DFT results

Compound  Symmetry  System  experiment  Theory  Average volume per atom [Å^3/atom]
IrSn4  Ccce  -  IrSn4 (I41/acd): volume = 22.66 Å³/atom (diffraction)  GGA-PBEsol  22.8
Nb2MoAl12  Cm  -  -  GGA-PBEsol  16.5
TiSi  Cmmm  +1.5% uniaxial strain along [001]  -  MACE-MPA-0 (machine-learned potential)  14.4
ordered Ge0.5Sn0.5S0.25Te0.75  P4/mmm, #123  -  -  SevenNet-0 (machine-learned potential)  28.3